Calculated properties

Formula & Space group & System & experiment & Method & Computed smallest direct gap [eV] \\
\hline
α-MgCl$_2$ & - & two-dimensional crystal, 4 layers & bulk MgCl2 (R-3m): band gap = 9.2 eV & r2SCAN+D3(BJ) & 6.669 \\
rubidium sodium sulfide (RbNaS) & P4/nmm, #129 & - & - & DFT-r2SCAN & 3.067 \\
In5N4P & R3m & (11-20) surface, 3.6 Å film & - & HSE12 & 2.500 \\
Ca2RuH6 & Fm-3m & (111) surface, 16.4 Å film & - & DFT (LDA) & 2.300 \\
lanthanum cobalt nitride (LaCoN$_3$) & P$\bar{1}$, #2 & (100) surface plane, 8.1 Å film & - & DFT-HSE06 & 1.740 \\
K$_2$NaTiOF$_5$ & I4mm, #107 & - & - & DFT-HSE06 & 6.281 \\
La2PbI2 & P-3m1 & sheet, 3 layers & - & HSE06+D3(BJ) & 0.746 \\
rock-salt PbPo & - & (110) surface plane, 11.6 Å film & - & DFT-HSE06 & 0.465 \\
Cd$_3$S$_2$Se & P6$_3$mc, #186 & - & - & DFT-PBEsol & 0.715 \\
sodium bismuth niobium oxide (NaBi$_2$NbO$_6$) & P2$_1$/c, #14 & (010) surface plane, 6.0 Å film & - & DFT-r2SCAN & 3.491 \\
1T-TiS$_2$ & - & two-dimensional crystal, 3 layers & - & MS2 & 0.732 \\
copper molybdenum selenide (Cu$_2$MoSe$_4$) & P$\bar{4}$2m, #111 & - & - & DFT-HSE06 & 1.828 \\
MgBiS$_2$Br & - & (100)-oriented film, about 13 Å thick (on the ordered crystal's own axes), with In for the outermost Bi & - & DFT-HSE06 & 2.780 \\
La-Ni-Bi compound LaNiBi & F$\bar{4}$3m, #216 & (110) surface plane, 11.7 Å film & - & r2SCAN+rVV10 & 0.184 \\
calcium niobium oxide (Ca$_2$Nb$_2$O$_7$) & C2/m, #12 & (110) surface plane, 10.9 Å film & - & DFT-HSE06 & 5.619 \\
ordered Mg$_{0.5}$Zn$_{0.5}$O & P4/nmm, #129 & (100) surface plane, 7.5 Å film & Mg0.5Zn0.5O (alloy, P63mc): band gap = 4.5 eV (film) & DFT-HSE06 & 2.114 \\
lead cadmium selenide (Pb$_2$CdSe$_3$) & P$\bar{3}$m1, #164 & (10$\bar{1}$0) surface plane, 10.9 Å film & - & HSE12 & 1.773 \\
SnGe2 & I41/amd & (001) surface, 9.0 Å film, hydrogen-capped & - & HISS & 1.648 \\
epsilon-In$_2$S$_3$ & - & (11$\bar{2}$0) surface plane, 6.6 Å film & bulk In2S3 (β, I41/amd): smallest direct gap = 2.03 eV (300 K, optical) & HSE12s & 1.900 \\
ZrSn2S2Se4 & Cm & sheet, 1 layer & - & HSE06+D3 & 1.732 \\
Si$_2$CSn & Fmm2, #42 & (100) surface plane, 16.5 Å film & - & HISS & 1.503 \\
RbH2OF & Pnma & - & - & BLYP & 5.551 \\
scandium gallium nitride (Sc$_5$Ga$_2$N$_7$) & C2/m, #12 & (001) surface plane, 13.7 Å film & - & r2SCAN+SOC & 1.465 \\
SnGeSeTe & R3m & - & - & LAK & 0.659 \\
NaScS2 & R-3m & (11-20) surface, 7.4 Å film & - & HISS & 3.656 \\
tin zirconium bromide (SnZrBr$_6$) & R$\bar{3}$, #148 & (11$\bar{2}$0) surface plane, 6.8 Å film & - & rMS-RPBEl & 2.840 \\
K$_4$H$_3$F & I4/mmm, #139 & (100) surface plane, 8.2 Å film & - & DFT-r2SCAN & 3.726 \\
AcCN$_2$F & P2$_1$/m, #11 & - & - & DFT-r2SCAN & 4.173 \\
sodium lanthanum chloride (Na$_3$LaCl$_6$) & R$\bar{3}$, #148 & (11$\bar{2}$0) surface plane, 10.5 Å film & - & DFT-HSE06 & 5.721 \\
magnesium cadmium zinc sulfide (MgCd$_2$Zn$_3$S$_6$) & P31m, #157 & (10$\bar{1}$0) surface plane, 17.6 Å film & - & MGGAC & 3.169 \\
TeSe2 & C2 & sheet, 5 layers & - & rVV10 & 0.798 \\
Ag2CdP2S6 & C2/c & sheet, 2 layers & bulk Ag2CdP2S6 (C2/c): band gap = 2.49 eV (298 K, diffuse reflectance) & HSE06+D3 & 3.076 \\